1. Co2TiCu2 [R-3m]: PBEsol+DMFT maximum PM-phase persistent d-shell moment 0.344 μB, largest instantaneous d-shell magnetic moment 1.645 μB, QP mass enhancement 1.528
2. orthorhombic Ti₂Rh₂Co₂ZnAl [Pmmm]: HSE06 electronic density of states near the Fermi level (within about 0.4 eV) 0.426 states/eV per atom
3. InTe2 [Pa-3]: MS-B86bl (remark: doubtful: it includes the strain energy of another functional's geometry) relative total energy (Cmcm phase taken as zero) 67.48 meV/atom
4. trigonal BiSCl [P3m1]: r2SCAN+D3(BJ) mass density 5.459 g/cc, mean NN distance 2.784 Å, unit-cell parameter a 4.016 Å, c-axis lattice parameter 6.020 Å, average of the 3 shortest interatomic distances from the Cl site 2.919 Å; vs experiment: BiSCl (Pnma): density = 6.04 g/cm³ (298 K, X-ray)
5. trigonal InGa₇Se₇S [P3m1], +2% biaxial strain parallel to (0001): HSE06@PBE calculated electronic band gap 1.12 eV
6. monoclinic Ni₂Cu₄In₇Sn [Pm]: mBEEF (remark: doubtful: it includes the strain energy of another functional's geometry) formation energy per atom -0.05 eV per atom
7. tetragonal MnCo₂Al₃ [P4/mmm]: r2SCAN (remark: doubtful) average volume per atom 12.0 Å^3/atom
8. orthorhombic Ru₄Co [Immm]: r2SCAN mass density 11.86 g/cc, mean NN distance 2.561 Å, unit-cell parameter a 2.657 Å, lattice parameter b 3.706 Å, c-axis lattice parameter 13.17 Å, average of the 12 shortest interatomic distances from the Co site 2.614 Å
9. hexagonal Y₃PdNiCuSi₃ [P-6], -2.4% biaxial strain parallel to (0001): r2SCAN+rVV10 electronic density of states near the Fermi level (within about 0.2 eV) 0.343 states/eV per atom, strain energy per atom 10.31 meV/atom, mean in-plane normal stress in the tension-positive convention -4.129 GPa
10. La3MnAlS7 [P63], spins alternating (0001) planes: HSE06 calculated minimum direct band gap 3.130 eV, largest single-site spin moment (m_max) 4.413 μB
11. Ba3ZnP2O [P4/mmm]: PBEsol electron band mass 0.42 m_0
12. tetragonal CaIrFeP₂ [I-4m2]: MACE-MPA-0 (machine-learned potential) elastic stiffness constant C44 55.64 GPa, Voigt-Reuss-Hill Poisson ratio ν_VRH 0.217, longitudinal wave speed cL in a polycrystal 4.676 km/s, transverse acoustic velocity vT in polycrystalline form 2.812 km/s, Debye temperature from elastic wave velocities 372.6 K
13. orthorhombic Au₇AgCuSn₃ [Imm2]: r2SCAN average volume per atom 18.5 Å^3/atom
14. tetragonal AgGaS₂ [P-4m2]: PBEsol directionally averaged hole effective mass (harmonic mean) 0.244 m_0, VRH shear modulus G 22.05 GPa, E_VRH 60.17 GPa, elastic stiffness constant C11 110.3 GPa, elastic stiffness constant C12 40.88 GPa; vs experiment: AgGaS2 (I-42d): shear modulus = 19 GPa, Young's modulus = 52 GPa
15. tetragonal Fe₂CoPd₉ [P4/mmm], sheared by +4.5% between the [001] and [100] axes: r2SCAN electronic density of states near the Fermi level (within about 0.4 eV) 0.772 states/eV per atom, DOS spin polarization near EF -49.71 %, largest single-site spin moment (m_max) 3.478 μB
16. tetragonal Hf₃Nb₂C₃N₂ [I4/mmm]: r2SCAN lowest Γ-point phonon frequency excluding acoustic modes (imaginary reported as negative) 99.19 cm⁻¹
17. orthorhombic MgGa₂Te₄ [Ama2]: PET-OMat-S (machine-learned potential) VRH shear modulus G 13.77 GPa, E_VRH 34.71 GPa, highest Gamma-point phonon wavenumber of the calculated cell 271.2 cm⁻¹, energy relative to the I-42m ordering 12.81 meV/atom, Voigt-Reuss-Hill Poisson ratio ν_VRH 0.260, longitudinal wave speed cL in a polycrystal 2.990 km/s
18. monoclinic FeCoPdNi [P2/m]: WC average volume per atom 11.9 Å^3/atom
19. rhombohedral NaRuBiSbO₆ [R3], +2.4% biaxial strain parallel to (0001): r2SCAN average volume per atom 13.4 Å^3/atom
20. monoclinic Sr₂Zn₂InGa₅ [C2]: HSE06 average volume per atom 21.8 Å^3/atom
21. tetragonal Pd₂Au₂Al [I4/mmm]: WC (remark: doubtful: it includes the strain energy of another functional's geometry) formation energy per atom -0.51 eV per atom
22. monoclinic Rb₄ZnCdGeSn [Cm], Cm ordered phase, 67% dissimilar pairs: PBEsol total energy with respect to the Cm configuration with 100% unlike-atom pairs 1.460 meV/atom
23. trigonal MnCu₄In₃ [P3m1]: PET-OMat-S (machine-learned potential) VRH shear modulus G 13.81 GPa, E_VRH 38.87 GPa, elastic stiffness constant C11 94.36 GPa, elastic stiffness constant C12 72.21 GPa, elastic stiffness constant C13 44.35 GPa, elastic stiffness constant C33 120.8 GPa
24. orthorhombic Ag₃GeTe₄ [Pmn2₁]: HSE06 electronic density of states near the Fermi level (within about 0.4 eV) 0.384 states/eV per atom
25. hexagonal CdS, -0.5% uniaxial deformation along [1-100]: DD-r2SCANH calculated electronic band gap 2.53 eV; vs experiment: unstrained CdS (greenockite, P63mc): band gap = 2.4 eV
26. monoclinic C₂H₉N₁₁O₈ [C2/c], under 2 GPa: rVV10 lowest Γ-point phonon frequency excluding acoustic modes (imaginary reported as negative) 35.23 cm⁻¹
27. TiRh [P4/mmm]: r2SCAN+SOC electronic density of states near the Fermi level (within about 0.2 eV) 1.185 states/eV per atom
28. scheelite SrWO₄ [I4₁/a], -1.5% uniaxial deformation along [110]: r2SCAN average volume per atom 14.7 Å^3/atom
29. monoclinic Ca₄FeNi₂C₅ [C2/m], +3% biaxial strain parallel to (001): HSE06 (remark: not the ground state; doubtful) average volume per atom 16.6 Å^3/atom
30. cubic perovskite SrFeO3 [Pm-3m], spins 120° spiral: HSE06 calculated electronic band gap 0.00 eV; vs experiment: SrFeO3 (Pm-3m): band gap = 0.0 eV (film, ellipsometry)
31. orthorhombic La₄Pd₃Li [Pmm2]: r2SCAN average volume per atom 26.4 Å^3/atom
32. ThCr2Si2-type BaRh2As2 [I4/mmm]: r2SCAN+rVV10 electronic density of states near the Fermi level (within about 0.2 eV) 0.660 states/eV per atom